Computed values

Within GGA-PBE, MoPdGe in No. 189 (+1.5% biaxial strain in the (10-10) plane) is found to have a V/N of 15.7 Å^3/atom. Zr<sub>6</sub>HfGeO<sub>16</sub> in No. 5 was studied in revTPSS (remark: doubtful: it includes the strain energy of another functional's geometry), where its ΔH<sub>f</sub> equals -3.24 eV atom⁻¹. ordered Ba<sub>0.5</sub>Sr<sub>0.5</sub>TiO<sub>3</sub> in No. 123 (+1.6% uniaxial strain along [001]) was studied in GGA-PBEsol, where its calculated direct gap E<sub>g</sub>,dir equals 1.976 eV. Experimentally, Ba0.5Sr0.5TiO3 (alloy, Pm-3m) has a smallest direct gap of 3.96 eV (film, optical transmittance). ZrWC2 in P-6m2 (+2.4% biaxial strain in the (0001) plane) was studied in SevenNet-l3i5 (machine-learned potential), where its V/N equals 12.5 Å^3/atom. Within DFT-LDA, nickelous oxide in No. 131 (-1% uniaxial strain along [100]) is found to have a V/N of 9.2 Å^3/atom. Experimentally, unstrained NiO (Fm-3m) has a volume of 9.11 Å³/atom (diffraction). AsGaB2N4 in Pm was studied in MACE-MPA-0 (machine-learned potential), where its ΔH<sub>f</sub> equals -0.12 eV atom⁻¹. yttrium orthotantalate in No. 4 was studied in GGA-PBE, where its d<sub>min</sub>(Ta–first shell) equals 1.963 angstrom and its d<sub>max</sub> from Ta to its first coordination shell equals 2.186 angstrom. Within CHGNet 0.3.0 (machine-learned potential), cubic barium zirconium oxide in No. 221 is found to have a lowest optical-branch frequency at the BZ center (negative for an imaginary mode) of 106.8 cm-1. magnesium silicon nitride in No. 166 was studied in PET-MAD-S 1.6 (machine-learned potential), where its V/N equals 8.4 Å^3/atom. Within r²SCAN, PbVCSn in No. 25 (at 10 GPa) is found to have a calculated VBM–CBM gap of 0.00 eV. Within r²SCAN, RbCoAlF<sub>6</sub> in No. 74 is found to have a net magnetization of 0.00 μ_B/atom. ordered ZnS<sub>0.2</sub>Te<sub>0.8</sub> in No. 160 was studied in GGA-PBE, where its electron effective mass m* equals 0.10 m_0. RbAgI<sub>2</sub> in No. 164 was studied in PBE+D3(BJ), where its V/N equals 36.8 Å^3/atom. Within HSEsol, a 2D slab of GST-124 is found to have a calculated VBM–CBM gap of 0.63 eV. ordered Cu<sub>2</sub>Sn<sub>0.5</sub>Si<sub>0.5</sub>O<sub>4</sub> in No. 10 (+1.5% biaxial strain in the (001) plane) was studied in DFT-LDA, where its density of electronic states g(E) within roughly 0.4 eV on either side of the Fermi level equals 0.563 states/eV per atom. Within r²SCAN, copper(II) sulphide in No. 216 is found to have an elastic stiffness constant C<sub>44</sub> of 27.44 GPa, a Poisson's ratio (Voigt–Reuss–Hill average) of 0.410, a v<sub>L</sub> (polycrystal) of 5.040 km s⁻¹, an isotropic aggregate V<sub>S</sub> of 1.968 km s⁻¹ and an elastic Debye temperature θ<sub>D</sub> of 257.2 K.